DFT results

We ran PET-OMAD-S (machine-learned potential) on MoNb2N3 (space group P-6m2) and found that its volume is 10.4 Å³/atom. When Cu4ICl3 (space group P-43m) is calculated with DFT (PBEsol), the volume is 20.4 Å³/atom. When Cs3KCl4 (space group Pm-3m) is calculated with DFT (PBE), the heat of formation is -1.99 eV atom⁻¹. When KO3Br (space group R3m) (+2.4% biaxial strain in the (0001) plane) is calculated with GLLB-SC, the reciprocal of the direction-averaged inverse hole effective mass is 1.522 m_e. When Cd3S2Se (space group I-4m2) is calculated with DFT (PBEsol), the lowest optical phonon frequency at Γ (imaginary shown as negative) is 40.81 1/cm, the lattice thermal conductivity (κ_xx + κ_yy + κ_zz)/3 at 300 K is 8.302 W/(m K), the κ_ph(300 K) perpendicular to the c axis is 8.916 W/(m K) and the average lattice thermal conductivity of the isotopically pure crystal at 300 K is 8.527 W/(m K). When thallium fluorosilicate (Tl2SiF6) (space group Fm-3m) is calculated with DFT (PBEsol), the volume is 16.5 Å³/atom. When zinc blende ZnSe (space group F-43m) (under biaxial strain of +2% in the (111) plane, other dimensions fixed) is calculated with RPBE, the E(ε) − E(0) is 6.694 meV atom⁻¹ and the ⟨σ_∥⟩ (tension positive) is 2.084 GPa. We ran HSE06@PBE on rutile SnO2 (space group P42/mnm) (+1.5% biaxial strain in the (001) plane) and found that its computed energy band gap is 2.60 eV. When SnO2 (P42/mnm) is measured, the band gap is 3.5 eV (n-type electrode). When zinc blende boron monophosphide (-1.5% isotropic strain within the (001) plane) is calculated with GW (G0W0@PBE), the computed smallest direct gap is 4.250 eV. When BP (F-43m) is measured, the smallest direct gap is 4.25 eV (film, photo- and electroreflectance). We ran DFT (PBEsol) on LiNi2Si (space group Fm-3m) (keeping the LiCu2Si lattice) and found that its nearest-neighbor distance averaged over all atoms is 2.463 Å and its mean bond length between the Ni site and its 8 nearest neighbours is 2.463 Å. When AlBAs2 (space group R3m) (+0.8% isotropic strain within the (0001) plane) is calculated with DFT (PBEsol), the transverse elastic wave velocity in the polycrystal is 3.718 km/s and the elastic Debye temperature θ_D is 464.0 K. When CSiGe2 (space group P-4m2) is calculated with DFT (PBEsol), the volume is 16.3 Å³/atom.